hexagonal C(0001) grown on CaO2H2(0001) by r2SCAN+rVV10 (remark: this method failed a lab check: work of separation) => work of interfacial separation 0.289 J m⁻²
Pd(111) grown on HgCdO2(100) by r2SCAN+rVV10 => minimum atom–atom distance between film and substrate 2.09 Å, interface dipole potential step ΔV 0.501 eV
ErNiSb(110) grown on hexagonal MoTe2(0001) by r2SCAN+rVV10 => work of interfacial separation 0.773 J m⁻², minimum atom–atom distance between film and substrate 2.51 Å, interface dipole potential step ΔV -0.474 eV
Mn2Au(001) grown on Au(100) by r2SCAN+rVV10 => work of interfacial separation 3.47 J m⁻², minimum atom–atom distance between film and substrate 2.65 Å, work function of Mn2Au minus that of Au -1.27 eV
MgBaO2 (P3_121, No. 152) by r²SCAN => ΔE_f -2.81 eV/atom
Cr2AlC(0001) grown on rhombohedral GeTe(11-20) by r2SCAN+rVV10 (remark: this method failed a lab check: work of separation) => work of interfacial separation 2.90 J m⁻²
MgO(100) grown on InGaP2(100) [zincblende (110)] by r2SCAN+rVV10 => work of interfacial separation 0.424 J m⁻², minimum atom–atom distance between film and substrate 2.31 Å, interface dipole potential step ΔV -1.13 eV
La2GeI2(0001) grown on BaF2(111) by r2SCAN+rVV10 => work of interfacial separation 0.269 J m⁻², minimum atom–atom distance between film and substrate 3.55 Å, interface dipole potential step ΔV -0.0611 eV
Cu(111) on a Sr3GaN3(0001) substrate by r2SCAN+rVV10 with HSE06 band edges (remark: this method failed a lab check: a barrier's change between two metals on one substrate) => E_c − E_F at the interface -0.251 eV, E_F − E_v at the interface 1.67 eV
Ni3V/ZrO2 by r²SCAN (remark: a learned potential made the glass) => work function Φ of the detached electrode 4.39 eV, unrelaxed W_ad 2.25 J m⁻²
Sm2O2Se(01-11) grown on SrTiO3(100) by r2SCAN+rVV10 => work of interfacial separation 1.48 J m⁻², minimum atom–atom distance between film and substrate 1.98 Å, interface dipole potential step ΔV -0.302 eV
Al2Cu4Y (I4/mmm, No. 139) by r²SCAN => volume per atom 14.7 Å³ per atom
1L-HfS2/1L-ZnPS3 by HSE06 with r2SCAN's spin-orbit shift => theoretical bandgap of ZnPS3 3.43 eV, theoretical bandgap of HfS2 2.01 eV
Al(111) grown on CaCrO4(100) by r2SCAN+rVV10 (remark: this method failed a lab check: work of separation) => work of interfacial separation 1.30 J m⁻²
Sc6N5 (C2/m, No. 12) by r²SCAN => shear modulus μ 137 GPa, Young's modulus of elasticity 325 GPa
alpha-titanium aluminum carbide 312 by r²SCAN => bulk modulus 168 GPa; vs observed: bulk modulus 165 GPa (295 K)
Zn2SiO4(21-31)/Sb2Te3(0001) by r2SCAN+rVV10 with HSE06 band edges => E_v(Zn2SiO4) - E_v(Sb2Te3) -2.35 eV, E_c(Zn2SiO4) - E_c(Sb2Te3) 2.29 eV
P-4m2 Ga2AsP(112) [zincblende (110)] on F-43m AlSb(110) by r2SCAN+rVV10 => work of interfacial separation 0.824 J m⁻², minimum atom–atom distance between film and substrate 2.40 Å, interface dipole potential step ΔV 0.0270 eV
fcc Co(111) grown on NiB(010) by r2SCAN+rVV10 => work of interfacial separation 3.48 J m⁻², minimum atom–atom distance between film and substrate 1.99 Å, work function of Co minus that of NiB 0.0795 eV
LaSe(100) grown on SrMg2N2(0001) by r2SCAN+rVV10 => minimum atom–atom distance between film and substrate 2.57 Å, interface dipole potential step ΔV 0.875 eV
NbIr(110) grown on BaO(100) by r2SCAN+rVV10 => minimum atom–atom distance between film and substrate 2.01 Å, interface dipole potential step ΔV 3.80 eV
P4/mmm SrNb4O6(001) on I41/amd ZrSiO4(110) by r2SCAN+rVV10 => minimum atom–atom distance between film and substrate 2.28 Å, interface dipole potential step ΔV -0.873 eV
NaBr(100)/SnO2(110) by r2SCAN+rVV10 with HSE06 band edges => E_v(NaBr) - E_v(SnO2) 0.581 eV, E_c(NaBr) - E_c(SnO2) 3.07 eV
GaAs/In0.125Ga0.875As0.5625P0.4375 on GaAs(001) by HSE06 with spin–orbit coupling => E_c(In0.125Ga0.875As0.5625P0.4375) - E_c(GaAs) 0.109 eV, E_v(GaAs) - E_v(In0.125Ga0.875As0.5625P0.4375) 0.146 eV, theoretical bandgap of GaAs 1.30 eV, theoretical bandgap of In0.125Ga0.875As0.5625P0.4375 1.56 eV